Computed values

Experiment gives NbAs2 (C2/m) a band gap of 0 eV (a metal, no gap). When cubic NbAs$_2$ (niobium diarsenide) (space group Pa$\bar{3}$) is calculated with PBEsol, the calculated E$_g$ is 0.0 eV.